First-principles data

As measured, TiCo (Pm-3m) has a formation enthalpy of -82.6 kJ/mol, or -0.428 eV/atom (298 K, direct synthesis calorimetry). RPBE on rescaled r²SCAN geometries predicts that TiCo in Pm-3m, #221 (remark: run without spin, though r2SCAN and PBEsol would make the crystal ferromagnetic) has a formation energy from the elements of -0.35 eV per atom.